DFT results

## stannite-type SnZnCu$_2$S$_4$, point defect $\mathrm{Lu_{Sn}}$, 1 in every 4 substituted
SCAN+rVV10 results
calculated widest gap near the Fermi level: 0.466 eV
calculated gap between filled and empty levels: 0.000 eV

## La$_2$MgSiO$_6$ (I4/m), point defect $\mathrm{Au_{Mg}}$, 1 in every 4 substituted
MGGAC results
remark: doubtful
calculated widest gap near the Fermi level: 1.445 eV

## Bi2InSe4I (C2/m), neutral Se-on-Bi antisite, 24-atom cell
PBEsol results
remark: doubtful
calculated widest gap near the Fermi level: 0.478 eV

## Cd4SSe3 (Amm2), neutral S interstitial, 32-atom cell
r²SCANh results
calculated widest gap near the Fermi level: 1.624 eV
calculated gap between filled and empty levels: 1.624 eV

## Bi$_2$SrO$_6$ (P$\bar{3}$1m)
PBEsol+SOC results
calculated widest gap near the Fermi level: 1.329 eV
calculated gap between filled and empty levels: 1.329 eV
experiment: optical gap 2.0 eV (diffuse reflectance)

## Hg$_3$MgS$_4$ (P$\bar{4}$3m)
optB88-vdW results
calculated widest gap near the Fermi level: 0.510 eV
calculated gap between filled and empty levels: 0.510 eV

## AlB$_2$PAs$_2$ (Imm2), point defect $\mathrm{Si_{As}}$, 1 in every 18 substituted
AM05 results
calculated widest gap near the Fermi level: 0.518 eV
calculated gap between filled and empty levels: 0.000 eV

## V$_2$Zn$_3$O$_8$ (Cmce), point defect $\mathrm{Re_{Zn}}$ (site 2 of 2), 1 in every 6 substituted
LDA+U results
remark: doubtful: the moment doesn't fit the electron count, so bands are partly filled on this k-mesh
calculated widest gap near the Fermi level: 1.980 eV
calculated gap between filled and empty levels: 0.000 eV
experiment: undoped V2Zn3O8 (Cmce): band gap 2.96 eV (powder, UV-vis absorption edge with integrating sphere)

## Sr2AlNbO6 (Fm-3m)
vdW-DF3-opt1 results
calculated widest gap near the Fermi level: 3.053 eV
calculated gap between filled and empty levels: 3.053 eV

## SnCdCu$_2$STe$_3$ (Cm), point defect $\mathrm{Se_{Te}}$ (site 2 of 2), 1 in every 12 substituted
HSE06 results
remark: doubtful
calculated widest gap near the Fermi level: 0.770 eV

## BaCu3O4 (Cmmm), Te substituting for Cu (site 2 of 2), 1 in 12
HSE06 results
remark: doubtful
calculated widest gap near the Fermi level: 1.255 eV
calculated gap between filled and empty levels: 0.155 eV
net spin moment of the cell: 5 μB
largest spin moment on one atom: 0.661 μB

## beta-HfMo2O8 (C2/c), Bi substituting for Hf, 1 in 4
HISS results
calculated widest gap near the Fermi level: 2.442 eV
calculated gap between filled and empty levels: 1.019 eV
net spin moment of the cell: 1 μB
largest spin moment on one atom: 0.207 μB

## MoK$_2$O$_3$S (P$\bar{1}$), point defect $\mathrm{P_{S}}$, 1 in every 4 substituted
DD-RSH-CAM results
remark: doubtful
calculated widest gap near the Fermi level: 3.217 eV

## LiO (C2/m), point defect $\mathrm{Na_{Li}}$, 1 in every 24 substituted
RS-DDH results
calculated widest gap near the Fermi level: 7.078 eV
calculated gap between filled and empty levels: 7.078 eV
experiment: undoped LiO (P63/mmc): optical gap 3.0 eV (powder, 295 K, UV/Vis diffuse reflectance)

## Zn$_5$HgSe$_3$Te$_3$ (Cm), point defect $\mathrm{Cl_{Te}}$ (site 2 of 3), 1 in every 9 substituted
HSE06 results
calculated widest gap near the Fermi level: 1.288 eV
calculated gap between filled and empty levels: 0.000 eV

## TiZnSiO$_5$ (Cc), point defect $\mathrm{In_{Zn}}$, 1 in every 4 substituted
HSE06 results
calculated widest gap near the Fermi level: 3.023 eV
calculated gap between filled and empty levels: 1.683 eV
net spin moment of the cell: 1 μB
largest spin moment on one atom: 0.744 μB